Simulation summary

Calculations on KTaO₃ (potassium tantalate) [Pm3̄m] (external pressure of 5 GPa) with DFT-PBE yield an average electron effective mass of 0.40 m_e. Measurements on KTaO3 (perovskite, Pm-3m) at ambient pressure find an electron mass of 0.8 m_e (density-of-states, Seebeck coefficient).

With DFT-PBE, we obtain for rock-salt strontium sulfide [Fm3̄m] (external pressure of 4 GPa) a polycrystalline shear modulus in the Voigt-Reuss-Hill approximation of 37.11 GPa, a Young's modulus E in the Hill approximation of 93.57 GPa, a C11 of 149.0 GPa, a C12 of 23.28 GPa and a C44 of 25.70 GPa.

With DFT-PBEsol, we obtain for rutile ruthenium dioxide ((001) in-plane biaxial strain of +1.5%) a calculated bandgap energy of 0.00 eV. Measurements on unstrained RuO2 (rutile, P42/mnm) find a band gap of 0 eV (metallic, no gap).

With GFN1-xTB (tight binding), we obtain for graphite (carbon) [P6₃/mmc] ([112̄0] axis strained uniaxially by -3%) a cell volume per atom of 8.4 Å3/atom. Experiment gives unstrained C (P63/mmc) a volume of 8.82 Å³/atom (diffraction).

Calculations on hcp lithium [P6₃/mmc] with DFT-r2SCAN yield a density of states within about 0.2 eV of the Fermi energy of 0.452 states/eV per atom and a ⟨vF⟩ of 8.432 10⁵ m/s.

Calculations on cesium silver antimony chloride double perovskite (external pressure of 6 GPa) with DFT (LDA) yield an average electron effective mass of 0.34 m_e.

Calculations on C₂Hf₂NZr [P3m1] with DFT-r2SCAN yield a lowest optical phonon frequency at Γ (imaginary shown as negative) of 110.4 cm-1.

With DFT-r2SCAN, we obtain for niobium indium carbide MAX phase a phonon-limited basal-plane resistivity at room temperature of 20.20 μΩ·cm, a 300 K lattice-scattering resistivity along c of 40.68 μΩ·cm, a dimensionless electron–phonon coupling λel-ph of 0.383 and an electronic MFP λe (T = 300 K) of 6.574 nm.

Calculations on BN [Fmm2] with rev-vdW-DF2 yield a density of 2.286 g/cm^3, a mean distance to the closest neighbouring atom of 1.450 Å, an a of 2.514 Å, a b of 6.596 Å, a c of 4.348 Å and a d_min(B–any atom) of 1.450 Å. As measured, BN (cubic (c-BN), F-43m) has a density of 3.49 g/cm³.

With PET-OMat-S (machine-learned potential), we obtain for AlN₃Sc₂ [P3̄m1] ((101̄0) in-plane biaxial strain of +2%) a cell volume per atom of 10.8 Å3/atom.

Calculations on rutile SnO2 [P42/mnm] (-1% biaxial strain in the (001) plane) with DFT-PBE yield an average electron effective mass of 0.17 m_e. When unstrained SnO2 (P42/mnm) is measured, the electron mass is 0.3 m_e (density-of-states).

Calculations on AgAlCuTi [P4mm] with EAM (force field) (remark: without LO-TO splitting) yield a highest-frequency Γ mode without LO–TO splitting of 271 cm-1.